Simulation summary

Q: What does GGA-PBEsol give for VCaBaO4 (I4mm)?
A: The atomic volume is 13.2 Å³ per atom.

Task: estimate the GFN1-xTB (tight binding) result for indium phosphide (P6_3/mmc).
Answer: G_VRH 41.42 GPa, Young's modulus (Voigt–Reuss–Hill average) 108.0 GPa, ΔE relative to the ZB phase 108.2 meV/atom, Poisson's ratio νH in the Hill approximation 0.304, speed of sound (longitudinal, polycrystalline) 4.999 km s⁻¹ and aggregate shear-wave velocity VS 2.654 km s⁻¹
Measurements on InP (F-43m) find a Young's modulus of 89 GPa, a Poisson's ratio of 0.292 (isotropic average of measured elastic constants), a longitudinal speed of sound of 4.99 km/s and a transverse speed of sound of 3.08 km/s. Measurements on InP (zincblende, F-43m) find a shear modulus of 36.5 GPa (isotropic polycrystal average).

Task: estimate the DFT-LDA result for GaZn4Ni5 (P4/m) (-3.6% uniaxial deformation along [001], cell otherwise fixed).
Answer: density of states within about 0.2 eV of the Fermi energy 0.450 states/eV per atom

Task: estimate the GGA-PBE result for TiSnPb2O6 (Pmm2) (+1.6% equibiaxial strain in (001), other strain components zero).
Answer: average nearest-neighbor distance ⟨dNN⟩ 2.052 Å, smallest first-neighbour distance of titanium 1.724 Å and first-shell Ti bond distance (max.) 1.724 Å

Task: estimate the GGA-PBEsol result for C15 ZrZn2 (Fd-3m).
Answer: density of states within about 0.2 eV of the Fermi energy 1.268 states/eV per atom

Q: What does DFT-LDA give for SiSbCl (P3m1)?
A: The calculated Eg is 0.00 eV.

Task: estimate the GGA-PBEsol result for TaVO5 (P4/nmm).
Answer: atomic volume 13.1 Å³ per atom
Experimentally, TaVO5 (Pnma) has a volume of 16.19 Å³/atom (diffraction).

Q: What does GGA-PBEsol give for Al5P2As3 (Cm) (on the lattice of Ga5P2As3)?
A: The calculated Eg is 1.21 eV.

Q: What does GGA-PBEsol give for Ru4N3 (I4/mmm)?
A: The mass density is 10.25 g/cm^3, the average nearest-neighbor distance ⟨dNN⟩ is 2.044 Å, the cell length a is 4.049 Å and the mean first-shell distance at the Ru site is 2.141 Å.

Q: What does GGA-PBEsol give for SnCuAg (I4mm) (under 8 GPa pressure)?
A: The atomic volume is 16.1 Å³ per atom.

Task: estimate the DFT-LDA result for strontium stannate (P4/mbm).
Answer: hole effective mass (harmonic mean over directions) 0.943 m_e

Task: estimate the vdW-DF-cx result for niobium disulfide (P-3m1).
Answer: bulk modulus K 52 GPa
Experimentally, NbS2 (3-layer polytype, R3m) has a bulk modulus of 57 GPa (powder X-ray diffraction in a diamond anvil cell to 14 GPa).